DFT results

Within LDA, the (11-20) facet of Ba2AuCu in R3m, no. 160 (9.1 Å film) is found to have a density of states within about 0.2 eV of the Fermi level of 0.520 states/eV per atom. The (110) surface of HfTiAg2 in P4mm (7.1 Å film) was studied in r²SCAN, where its density of states within about 0.2 eV of the Fermi level equals 1.008 states/eV per atom. A (100) film of YScGa (about 8 Å thick (on the ordered crystal's own axes), with In for the outermost Ga) was studied in r²SCAN, where its work function equals 4.2 eV. A neutral Se vacancy (site 3 of 5) in Ga4Al4Te3Se5 in P3m1 (48-atom cell, from the pure elements) was studied in r2SCAN+D3(BJ), where its formation energy equals 4.2 eV. Zr3Te in P4/mmm was studied in r2SCAN+SOC, where its density of states within about 0.4 eV of the Fermi level equals 0.833 states/eV per atom. A substitutional As impurity at the P site (site 1 of 2) in Al3P2Sb in P-4m2, no. 115 (1 in 16) was studied in HSE06, where its calculated widest gap near the Fermi level equals 1.245 eV and its calculated gap between filled and empty levels equals 1.245 eV. A substitutional Mg impurity at the Cu site in LiLa2CuO2S2 in P-4m2, no. 115 (1 in 4) was studied in SG4, where its substitution energy equals 0.5 eV. Within BEEF-vdW, the (110) facet of Sc4CoNi3 in P4/mmm, no. 123 (11.0 Å film) is found to have a work function of 3.8 eV. Within r2SCAN+SOC, Nb2W2S5Se3 in P1, no. 1 is found to have a density of states within about 0.4 eV of the Fermi level of 0.365 states/eV per atom. A neutral In antisite on the Mg site in MgIn2GeO6 in R3, no. 146 (40-atom cell, from the pure elements) was studied in MACE-MPA-0 (machine-learned potential), where its formation energy equals 3.2 eV. Within HSE06, a neutral Zr vacancy (site 1 of 2) in zirconia (ZrO2) in C2/m, no. 12 (36-atom cell, O-rich) (remark: doubtful: two programs disagree under PBEsol) is found to have a formation energy of 8.4 eV. CaLa2O2 in I4/mmm, no. 139 was studied in GGA-PBEsol, where its bulk modulus equals 30 GPa. A neutral Ni vacancy (next to 8 Fe and 4 Mn) in Mn5Fe7Pd2Ni2 in Pm, no. 6 (32-atom cell) was studied in r²SCAN, where its density of states within about 0.4 eV of the Fermi level equals 0.766 states/eV per atom, its spin polarisation near the Fermi level equals -48.73 %, its net spin moment of the cell equals 77.56 μB and its largest spin moment on one atom equals 3.510 μB. Within HISS, Y4RuNi3 in P4/mmm, no. 123 is found to have a density of states within about 0.4 eV of the Fermi level of 0.438 states/eV per atom. Within SCAN, VSnO2 in R-3m is found to have a density of states within about 0.4 eV of the Fermi level of 0.305 states/eV per atom, a spin polarisation near the Fermi level of 70.77 % and a largest spin moment on one atom of 1.832 μB. Within GGA-PBEsol, the neutral B interstitial in LaAgSb2 in P4/nmm, no. 129 (32-atom cell) (remark: doubtful) is found to have a density of states within about 0.4 eV of the Fermi level of 0.223 states/eV per atom. Within r2SCAN+rVV10, ThCr2Si2-type BaRu2As2 in I4/mmm is found to have a calculated band gap of 0.0 eV. Experiment gives BaRu2As2 (I4/mmm) a band gap of 0 eV (metallic, no gap). A neutral Ge self-interstitial in WPt2Ge3 in Pmc21, no. 26 (24-atom cell, from the pure elements) was studied in HSE06 (remark: doubtful: it includes the strain energy of another functional's geometry), where its formation energy equals 5.0 eV. Within PBEsol+SOC, Mn2ZnO6 in P-31m is found to have a density of states within about 0.4 eV of the Fermi level of 0.448 states/eV per atom, a largest spin moment on one atom of 2.147 μB and a largest orbital moment on one atom, in size of 0.019 μB. Within GGA-PBEsol, a neutral Ti self-interstitial in Ti2ZnO in P21/m, no. 11 (32-atom cell, from the pure elements) is found to have a formation energy of 1.9 eV. Within r²SCAN, Ge substituting for Ga (site 2 of 2) in Ga4AlAs5 in Cm (1 in 12) is found to have a lattice constant a of 6.954 Å, a lattice constant b of 20.13 Å, a lattice constant c of 4.025 Å, a mean distance from the doped site to its 4 nearest neighbours of 2.512 Å and a change in volume per atom of 1.192 %. The (110) facet of KAgC2 in P4/mmm, no. 123 (12.0 Å film) was studied in GGA-PBEsol, where its calculated band gap equals 2.3 eV. The (10-10) facet of Hf3Au2CuAl3 in P-62m, no. 189 (5.8 Å film) was studied in HSE06, where its work function equals 3.9 eV. Zr6C5O in C2/m, no. 12 was studied in GGA-PBEsol, where its density of states within about 0.4 eV of the Fermi level equals 0.221 states/eV per atom.